MACE-MPA-0 (machine-learned potential) predicts that Nb6MoRh (space group Pmmm) has an atomic volume of 17.3 A^3/atom. BLYP gives LiGeBiSe₃ (space group P3m1, trigonal) (P3m1 order with 50% unlike pairs) a total energy with respect to the P3m1 configuration with 33% unlike-atom pairs of -5.959 meV per atom. rVV10 gives C₁₈H₁₀F₃NO₆S₄ (space group P-1, triclinic) (at 1 GPa) (remark: without LO-TO splitting) an ω_max(Γ) of 3143 cm-1. MACE-MPA-0 (machine-learned potential) predicts that LuTiNO2 (space group Imma) has a min. optical phonon freq. at Γ (imag. as negative) of -251.8 cm-1. PBEsol gives BaYCo4P4 (space group P4/mmm) (at 3 GPa) a density of states within about 0.2 eV of the Fermi energy of 0.709 states/eV per atom, a VRH shear modulus G of 81.33 GPa, an E_VRH of 203.6 GPa, an elastic stiffness constant C11 of 267.6 GPa, an elastic stiffness constant C12 of 78.27 GPa and an elastic stiffness constant C13 of 94.22 GPa. PBEsol gives ordered Ga₀.₈₇₅Al₀.₁₂₅P₀.₅As₀.₅ (space group R3m, rhombohedral) a heat of formation of -0.37 eV/atom. HSE06 predicts that Ga₄RhRu₅Mn₂ (space group Cm, monoclinic) (+2% biaxial strain in the (010) plane) (remark: not the ground state) has a calculated band gap of 0.00 eV. SevenNet-l3i5 (machine-learned potential) gives ordered Hf₀.₂₅Zr₀.₂₅Ti₀.₅Si₂ (space group Pm, monoclinic) (-0.8% biaxial strain in the (100) plane) an energy relative to the unstrained structure of 1.151 meV per atom and an average in-plane stress (tensile positive) of -1.495 GPa. MS2 predicts that dimagnesium silicate (Mg₂SiO₄) (space group P-3m1, trigonal) (-0.8% biaxial strain in the (0001) plane) has an atomic volume of 10.2 A^3/atom. Experimentally, unstrained Mg2SiO4 (Pnma) has a volume of 10.34 Å³/atom (diffraction). mBEEF predicts that In2Al2NAs3 (space group Pmm2) (-2% uniaxial strain along [001]) has a density of states within about 0.2 eV of the Fermi energy of 0.021 states/eV per atom. r2SCAN predicts that In2Cu2BiSb (space group P-4m2) has a calculated band gap of 0.00 eV. DD-r2SCANH gives C4H12CuN2O4 (space group P21/c) (at 1 GPa) a calculated band gap of 6.92 eV. PBEsol predicts that CdZn₂Mg₃S₃Se₃ (space group Cm, monoclinic) has a direction-averaged hole mass m_h (harmonic mean) of 0.434 m0. SevenNet-l3i5 (machine-learned potential) predicts that Li2CrI4 (space group C2/m) has a heat of formation of -0.93 eV/atom. r2SCAN predicts that titanium monosilicide (TiSi) (space group Cmmm, orthorhombic) has a d_max from Si to its first coordination shell of 2.809 Å. r2SCAN gives MgPbSe₂ (space group Cm, monoclinic) a direction-averaged hole mass m_h (harmonic mean) of 0.636 m0 and an energy per atom referenced to the C2/m atomic arrangement of -10.64 meV per atom. r2SCAN gives GeSi7 (space group P-4m2) a cell length a of 3.865 Å, a c of 10.93 Å, a theoretical density of 2.739 g/cc and an avg. NN distance r_NN of 2.362 Å. mBEEF gives CrGa (space group Fd-3m) a net spin moment of 0.00 Bohr magnetons per atom. PBE0 predicts that Sr₃BaO₃ (space group Imm2, orthorhombic) (+1% biaxial strain in the (001) plane) has a calculated band gap of 1.18 eV. SevenNet-l3i5 (machine-learned potential) gives Sn₂Ga₄Ba₃ (space group C2/m, monoclinic) a VRH shear modulus G of 14.43 GPa, an E_VRH of 38.01 GPa, a Poisson's ratio (Voigt–Reuss–Hill average) of 0.317, an aggregate compressional wave velocity V_P of 3.154 km s⁻¹, an aggregate shear-wave velocity V_S of 1.632 km s⁻¹ and an elastic-constant Debye temperature T_D of 172.0 K. r2SCAN+SOC predicts that RuNb₇ (space group Im-3m, cubic) (+4.5% uniaxial strain along [001]) has an atomic volume of 17.6 A^3/atom. PET-OMat-S (machine-learned potential) gives Y3Pt4As4 (space group Immm) an atomic volume of 20.0 A^3/atom. PBEsol gives AlNi₁₂As₃ (space group P4/mmm, tetragonal) (remark: without LO-TO splitting) an ω_max(Γ) of 340 cm-1. r2SCAN+rVV10 gives WSe2 (space group P-3m1) (at 8 GPa) an atomic volume of 18.5 A^3/atom. In experiments on WSe2 (P63/mmc) at ambient pressure, the volume is 20.15 Å³/atom (diffraction). rev-vdW-DF2 gives cinnabar-type mercury(II) selenide a CBM effective mass of 1.21 m0. In the lab, HgSe (zinc blende, F-43m) shows an electron mass of 0.03 m_e. r2SCAN gives Na2Hg2GeSn (space group P-6m2) a heat of formation of -0.11 eV/atom. BLYP predicts that Al₄PtRu₃ (space group R-3m, rhombohedral) has a calculated band gap of 0.00 eV. DD-RSH-CAM predicts that C₆H₄N₂Se (space group P2₁/c, monoclinic) (at 1.5 GPa) has a calculated minimum vertical band gap of 5.501 eV. HSE06 gives CdPbSTe (space group R3m, rhombohedral) (+1.5% biaxial strain in the (0001) plane) a cell length a of 4.315 Å, a c of 40.89 Å, a theoretical density of 7.242 g/cc, an avg. NN distance r_NN of 2.970 Å, a shortest Cd–X distance (X in the first shell) of 2.843 Å and a d_max from Cd to its first coordination shell of 3.048 Å. PBEsol gives Mg₃BeS₂Se₂ (space group R3m, rhombohedral) (-1.5% biaxial strain in the (10-10) plane) an atomic volume of 21.8 A^3/atom. HSE06+D3(BJ) predicts that ordered NbReS₃.₅Te₀.₅ (space group Pm, monoclinic) has a heat of formation of -1.02 eV/atom. PET-OMat-S (machine-learned potential) predicts that Al₂RuNiLa (space group P4/nmm, tetragonal) has a VRH shear modulus G of 25.14 GPa, an E_VRH of 69.14 GPa, an elastic stiffness constant C11 of 131.5 GPa, an elastic stiffness constant C12 of 65.32 GPa, an elastic stiffness constant C13 of 78.94 GPa and an elastic stiffness constant C33 of 122.0 GPa.